Simulation summary

crystal	space group	theory	cell volume per atom [Å^3/atom]	experimental value
trigonal AgAlS2	P3m1	DFT-LDA	17.4	volume = 18.14 Å³/atom (diffraction)